Crystal	Theory	Volume per atom [Å3/atom]	experimental value
tetragonal tungsten disilicide	r2SCAN+rVV10	13	volume 13.48 Å³/atom (diffraction)